[r2SCAN+rVV10] Pb2SeBr2 in P-3m1, No. 164: calculated minimum vertical gap between the valence and conduction bands = 1.70 eV
[r²SCAN] GaSbO3 in Pc, No. 7: calculated minimum vertical gap between the valence and conduction bands = 2.66 eV
[HSE] BaHgTeSe in Cmc21: calculated minimum vertical gap between the valence and conduction bands = 1.40 eV
[HSE] NaBeSb (sodium beryllium antimonide) in P63/mmc, No. 194: calculated minimum vertical gap between the valence and conduction bands = 2.12 eV, theoretical density = 3.69 g/cm^3, decomposition energy (negative if stable) = -4 meV/atom; vs observed: density = 3.71 g/cm³ (Ni2In type, directly measured density)
[HSE] NbOF3 in Cmcm: calculated minimum vertical gap between the valence and conduction bands = 4.04 eV
[HSE] Ge2Sb2Te5 in P3m1: calculated minimum vertical gap between the valence and conduction bands = 0.37 eV; vs observed: Ge2Sb2Te5 (alloy, P-3m1): optical gap = 0.5 eV (optical absorption edge)
[HSE] Sr2SnCl6 (strontium tin chloride) in P-62m, No. 189: calculated minimum vertical gap between the valence and conduction bands = 4.72 eV
[r2SCAN+rVV10] K4Ba2As2O in I4/mmm: calculated minimum vertical gap between the valence and conduction bands = 1.57 eV